Computed values

At the HSE12s level, Ti2Ag (space group I4/mmm) (-1% uniaxial strain along [001]) shows a minimum optical phonon frequency ω_min at the Γ point (imaginary modes negative) of 131.4 cm⁻¹.

According to optPBE-vdW, BaPt2Al2 (space group I4/mmm) (on the lattice of BaPt2Zn2) has a calculated Eg of 0.0 eV.

At the DFT (r2SCAN) level, Cu3TaS3Te (space group R3m, No. 160) shows a low-frequency dielectric constant of 7.

At the rVV10+U level, CoMnO3 (space group R3, No. 146) (with the lattice vectors of CoNbO3) shows a magnetization M of 0.6 μB per atom. Measurements on unstrained CoMnO3 (ilmenite, R-3) find a saturation moment per atom of 0.144 μB (extrapolated to 0 K and infinite field).

At the PET-OMAD-S (machine-learned potential) level, Na2CaSnCl6 (space group R3, No. 146) shows a volume of 27 Å³/atom.

At the DFT-PBEsol level, Mg3AlGaS6 (space group R3m, No. 160) shows an electron effective mass of 0.35 m_0.

At the DFT (r2SCAN) level, ZrGeC2 (space group P3m1, No. 156) shows a calculated Eg of 1.5 eV.

At the Tersoff (force field) level, zincblende GaN (space group F-43m, No. 216) (at 6 GPa) shows a volume of 11 Å³/atom. When GaN (P63mc) at ambient pressure is measured, the volume is 11.52 Å³/atom (diffraction).